First-principles data

DFT (PBEsol) run on tetragonal SrPdCuGe₂ (I4̄m2) (remark: without LO-TO splitting) finished: highest Γ-point phonon frequency = 214 cm-1
PET-OMat-S+D3(BJ) (machine-learned potential) run on BiGaTe3 (Cmc21) (remark: without LO-TO splitting) finished: highest Γ-point phonon frequency = 221 cm-1
WC run on cubic Ti₃AlC (Pm3̄m), +2.4% biaxial strain in the (001) plane, other dimensions held (remark: without LO-TO splitting) finished: highest Γ-point phonon frequency = 706 cm-1
DFT (PBEsol) run on Cd2Zn3S2Te3 (R3m) (remark: without LO-TO splitting) finished: highest Γ-point phonon frequency = 311 cm-1
MACE-MPA-0+D3(BJ) (machine-learned potential) run on trigonal ordered Hf₀.₂₅Zr₀.₂₅Ti₀.₅S₂ (P3m1), -1% uniaxial strain along [11-20] (remark: without LO-TO splitting) finished: highest Γ-point phonon frequency = 350 cm-1
DFT (PBEsol) run on rhombohedral Hf₂GaZn₃ (R3̄m) (remark: without LO-TO splitting) finished: highest Γ-point phonon frequency = 297 cm-1
DFT (PBEsol) run on tetragonal CuIn₂AsSe₂ (I4̄m2), +3% biaxial strain in the (001) plane, other dimensions held (remark: without LO-TO splitting) finished: highest Γ-point phonon frequency = 202 cm-1
DFT (PBEsol) run on rhombohedral ordered Sc₀.₅In₀.₂₅Al₀.₂₅N (R3̄m), +1.5% biaxial strain in the (0001) plane (remark: without LO-TO splitting) finished: highest Γ-point phonon frequency = 653 cm-1
HSE06+D3 run on trigonal HfPtS₄ (P3̄m1), +1% biaxial strain in the (0001) plane (remark: without LO-TO splitting) finished: highest Γ-point phonon frequency = 349 cm-1
PET-OMAD-S+D3(BJ) (machine-learned potential) run on tetragonal CuInSnS₄ (I4̄) (remark: without LO-TO splitting) finished: highest Γ-point phonon frequency = 341 cm-1; vs experiment: CuInSnS4 (alloy, Fd-3m): highest zone-centre phonon = 353 cm⁻¹ (Raman)
r2SCAN meta-GGA run on tetragonal TaMo₈ (I4/mmm), at 4.5 GPa (remark: without LO-TO splitting) finished: highest Γ-point phonon frequency = 285 cm-1
DFT (PBEsol) run on KTlS (P3m1) (remark: without LO-TO splitting) finished: highest Γ-point phonon frequency = 216 cm-1
DFT (PBEsol) run on hexagonal KAlO₂ (P6₃/mmc) (remark: without LO-TO splitting) finished: highest Γ-point phonon frequency = 765 cm-1
DFT (PBEsol) run on rhombohedral SrBi₂HfO₆ (R3), at 6 GPa (remark: without LO-TO splitting) finished: highest Γ-point phonon frequency = 643 cm-1
MACE-MPA-0 (machine-learned potential) run on Li2GaBSe4 (I-4) (remark: without LO-TO splitting) finished: highest Γ-point phonon frequency = 522 cm-1
MACE-MPA-0 (machine-learned potential) run on orthorhombic La₂NiCu (Amm2) (remark: without LO-TO splitting) finished: highest Γ-point phonon frequency = 136 cm-1
HSE06 hybrid DFT run on rhombohedral Mg₃Zr₂ (R3̄m), +3% biaxial strain in the (0001) plane (remark: without LO-TO splitting) finished: highest Γ-point phonon frequency = 239 cm-1
DFT (PBEsol) run on tetragonal RbLiWO₄ (I4̄), -3.6% uniaxial strain along [001], other dimensions held (remark: without LO-TO splitting) finished: highest Γ-point phonon frequency = 945 cm-1
r2SCAN meta-GGA run on orthorhombic SrPtO₃ (Imma), +2% biaxial strain in the (100) plane, other dimensions held (remark: without LO-TO splitting) finished: highest Γ-point phonon frequency = 593 cm-1
HSE06+D3(BJ) run on monoclinic ordered GaTe₀.₇₅Se₀.₂₅ (Pm), +4.5% shear strain between [100] and [010] (remark: without LO-TO splitting) finished: highest Γ-point phonon frequency = 301 cm-1
DFT (PBEsol) run on tetragonal Li₃NbO₄ (I4/mmm), +1.5% biaxial strain in the (110) plane, other dimensions held (remark: without LO-TO splitting) finished: highest Γ-point phonon frequency = 680 cm-1
HSE06 hybrid DFT run on monoclinic PbNb₂O₆ (C2/m) (remark: without LO-TO splitting) finished: highest Γ-point phonon frequency = 860 cm-1
DFT (PBEsol) run on rhombohedral ordered In₀.₈Ga₀.₂P₀.₈Sb₀.₂ (R3m) (remark: without LO-TO splitting) finished: highest Γ-point phonon frequency = 343 cm-1
PET-OMat-S (machine-learned potential) run on trigonal ordered Sc₀.₂₅Ga₀.₅Al₀.₂₅N (P3m1) (remark: without LO-TO splitting) finished: highest Γ-point phonon frequency = 753 cm-1
DFT-LDA run on cubic Mg₂Ag₆B (Fm3̄m) (remark: without LO-TO splitting) finished: highest Γ-point phonon frequency = 534 cm-1
rigid-ion Morse (force field) run on rhombohedral NiCoO₂ (R3̄m), +2.4% biaxial strain in the (0001) plane (remark: without LO-TO splitting) finished: highest Γ-point phonon frequency = 799 cm-1
PET-MAD-S 1.6 (machine-learned potential) run on trigonal CsRbHgF₆ (P3m1) (remark: without LO-TO splitting) finished: highest Γ-point phonon frequency = 454 cm-1
GAM run on cubic Pb₂AlTaO₆ (Fm3̄m), at 3 GPa (remark: without LO-TO splitting) finished: highest Γ-point phonon frequency = 784 cm-1
optB88-vdW run on Cs2InAs (Amm2) (remark: without LO-TO splitting) finished: highest Γ-point phonon frequency = 174 cm-1
PET-MAD-S 1.6 (machine-learned potential) run on Zn5S3Te2 (I-4m2) (remark: without LO-TO splitting) finished: highest Γ-point phonon frequency = 302 cm-1
r2SCAN meta-GGA run on tetragonal CuIn₃Sb₂Te₂ (P4̄m2), -2% uniaxial strain along [100] (remark: without LO-TO splitting) finished: highest Γ-point phonon frequency = 187 cm-1
vdW-DF-cx run on Sc2PBi (P63/mmc), at 1.5 GPa (remark: without LO-TO splitting) finished: highest Γ-point phonon frequency = 339 cm-1